DFT results

Mn<sub>3</sub>CuF<sub>8</sub> in P-42m by PBEsol => magnetic moment per atom 0.3 μ_B/atom
In<sub>2</sub>MnTiTe<sub>4</sub> in I-42m by revPBE => magnetic moment per atom 0.0 μ_B/atom
FeCoPtNi in Pmmm by TPSS => magnetic moment per atom 1.4 μ_B/atom [lab value: FeCoPtNi (alloy, Fm-3m): saturation moment per atom = 1.452 μB (50 K, isothermal magnetization)]
Gd<sub>3</sub>Pd<sub>4</sub>As<sub>2</sub>P<sub>2</sub> in Pmmm by PBE+U => magnetic moment per atom 2.0 μ_B/atom